rock-salt potassium bromide in No. 225 by r2SCAN+rVV10 → volume 35.0 Å³/atom [measured: volume 35.69 Å³/atom (diffraction)]